| Formula | Space group | Case | lab value | Functional | Remark | Formation energy per atom [eV/atom] |
|---|---|---|---|---|---|---|
| Ba2Bi2Se5 | P-3m1 | - | - | DFT-LDA | - | -1.06 |
| GaS | F-43m | - | GaS (hexagonal, P63/mmc): formation enthalpy -209.2 kJ/mol (298 K) | r²SCAN+D3(BJ)-ATM | - | -0.24 |
| TaSiC₂ | #156 | - | - | AM05 | - | 0.02 |
| Ge₂SbBiTe₅ | #156 | - | - | PET-MAD-S 1.6 (machine-learned potential) | doubtful: it includes the strain energy of another functional's geometry | -0.13 |
| Sc₅PtSb₃ | #193 | - | - | DFT-LDA | doubtful: it includes the strain energy of another functional's geometry | -0.98 |
| Au₂O₃I | #166 | - | - | SevenNet-0 (machine-learned potential) | - | 0.03 |
| SnSi₅ | #156 | - | - | GGA-PBE | - | 0.11 |
| Al₂SiO₅ | #63 | - | Al2SiO5 (Pnma): formation enthalpy -2590 kJ/mol (298.15 K, solution calorimetry and heat capacities) | DFT-LDA | doubtful: it includes the strain energy of another functional's geometry | -3.21 |
| Zr3NbN4 | Cmmm | - | - | optB88-vdW | doubtful: it includes the strain energy of another functional's geometry | -1.76 |
| ZrSc3N4 | Pm-3m | - | - | PET-OMAD-S (machine-learned potential) | - | -2.11 |
| Ag9InSnSb | P4mm | - | - | GGA-PBE | - | -0.01 |
| AuBiSe2 | P3m1 | - | - | rev-vdW-DF2 | - | 0.03 |
| C40 VSi2 | P6422 | - | formation enthalpy -30 kcal/mol (298 K) | rSCAN | - | -0.45 |
| SnGeO₂ | #8 | - | - | DFT-LDA | doubtful: it includes the strain energy of another functional's geometry | -1.18 |
| PdCuSn2 | P3m1 | - | - | GGA-PBEsol | - | -0.31 |
| Sn₂GeSi₅ | #8 | - | - | GGA-PBE | - | 0.18 |
| Nb₄AsP₃ | #9 | Cc order with 38% unlike pairs | - | GGA-PBE | doubtful: it includes the strain energy of another functional's geometry | -0.95 |
| B2NP | P3m1 | - | - | PET-OMat-S (machine-learned potential) | - | -0.28 |
| zinc-blende GaAs | F-43m | - | formation enthalpy -17 kcal/mol, or -0.369 eV/atom (298 K) | optB88-vdW | - | -0.36 |
| KSb₂ | #227 | - | - | MACE-MPA-0 (machine-learned potential) | - | -0.24 |
| Zr₃Ag₄Ge₂ | #189 | - | - | r²SCAN | doubtful: it includes the strain energy of another functional's geometry | -0.36 |
| AgCu | #156 | - | - | MACE-MPA-0 (machine-learned potential) | - | 0.10 |
| Cs₂CuScBr₆ | #123 | - | - | WC | - | -1.71 |
| Fe₂CoNi | #123 | - | - | DFT-LDA | doubtful: it includes the strain energy of another functional's geometry | 0.03 |